## baddeleyite (zirconium dioxide), -1.2% [010] uniaxial strain
GW (G0W0@HSE06) results
calculated energy gap: 5.73 eV
expt.: unstrained ZrO2 (P21/c): band gap = 5.5 eV

## Sc2Se2O6ClF [No. 6]
DFT-PBEsol results
remark: doubtful: the cell and its end members may not have kept one structure
formation energy referenced to the P-1 phases of ScSeO3F and ScSeO3Cl: 45.16 meV atom⁻¹

## GaAlNP [No. 156], -0.75% [11-20] uniaxial strain
SOGGA11 results
remark: without LO-TO splitting
top zone-centre optical mode: 706 cm⁻¹

## Li2Tl2STe3 [C2]
hybrid DFT (HSE06) results
unit-cell edge length a: 13.86 Å
lattice parameter b: 6.389 Å
c lattice constant: 6.231 Å
theoretical density: 5.584 g/cm³
average nearest-neighbor distance ⟨dNN⟩: 2.594 Å
β angle of the conventional unit cell: 115.4 °

## YScAg2Ge2 [No. 156]
SevenNet-l3i5 (machine-learned potential) results
bulk modulus B0: 86 GPa

## Ba2Ca2SiGeS8 [No. 6]
r²SCAN+D3(BJ)-ATM results
direction-averaged hole mass mh (harmonic mean): 0.819 m0
highest phonon frequency at q = 0 for the cell used in the calculation: 556.0 cm⁻¹

## HgF2 [Fm-3m]
hybrid DFT (HSE06) results
remark: doubtful: two programs disagree under PBEsol
calculated energy gap: 2.87 eV

## cubic strontium ferrate(IV), (110) in-plane biaxial strain of +3%, no out-of-plane cell relaxation
DFT-PBEsol results
lowest Γ-point phonon frequency excluding acoustic modes (imaginary reported as negative): 126.8 cm⁻¹

## mercury(II) molybdate (HgMoO4) [No. 15], biaxially strained by +2.4% in the (100) plane
r²SCAN+SOC results
calculated energy gap: 2.67 eV

## 2H-WTe2 [P63/mmc], +2.4% biaxial strain in the (0001) plane, other dimensions held
DFT (LDA) results
calculated energy gap: 0.64 eV
expt.: WTe2 (1T' monolayer, Pmn21): band gap = 0.06 eV (monolayer, film, doped, ARPES)

## Al4AsSb3 [Amm2]
LAK results
direction-averaged hole mass mh (harmonic mean): 0.233 m0

## Al4AsSbBi2 [No. 10], at 0.5 GPa
DFT (r2SCAN) results
remark: without LO-TO splitting
top zone-centre optical mode: 276 cm⁻¹

## delafossite silver aluminum oxide [No. 166], shear strain of +1.5% between the [0001] and [11-20] directions
hybrid DFT (HSE06) results
calculated energy gap: 2.80 eV
expt.: unstrained AgAlO2 (R-3m): optical gap = 3.6 eV (powder, diffuse reflectance)

## Ca2MgTe3 [Cmcm]
HSEsol results
calculated energy gap: 2.60 eV

## Nb2AlSb3 [P-4m2]
MACE-MPA-0 (machine-learned potential) results
remark: without LO-TO splitting
top zone-centre optical mode: 307 cm⁻¹

## kesterite-type Cu2ZnGeTe4, +2% [100] uniaxial strain
DFT-PBEsol results
lowest Γ-point phonon frequency excluding acoustic modes (imaginary reported as negative): 53.01 cm⁻¹

## BaMg2SeS2 [No. 71], +3% [001] uniaxial strain, lateral dimensions fixed
DFT (r2SCAN) results
strain energy Es: 6.449 meV atom⁻¹
uniaxial stress (+ tensile, − compressive): 2.730 GPa

## Mg3Zn3S2Se4 [No. 8], same cell size and shape as Cd3Zn3S2Se4
HSE12s results
calculated energy gap: 2.95 eV

## LaPtI [P-3m1], +1.5% biaxial strain in the (0001) plane
rev-vdW-DF2 results
mean atomic volume: 33.5 Å³/atom

## K3AgCl4 [No. 65]
r²SCAN+D4 results
heat of formation: -1.83 eV/atom

## Ca2Ga2Al2Se3S5 [No. 1]
PET-OMat-S (machine-learned potential) results
bulk modulus B0: 48 GPa

## Cu3AsTe2Se2 [No. 5]
DFT (r2SCAN) results
remark: without LO-TO splitting
top zone-centre optical mode: 208 cm⁻¹

## TaIr [No. 62]
DFT (r2SCAN) results
DOS within ~0.2 eV of EF: 0.412 states/eV per atom

## NaYSeTe [R3m]
WC results
conduction-band effective mass: 0.46 m0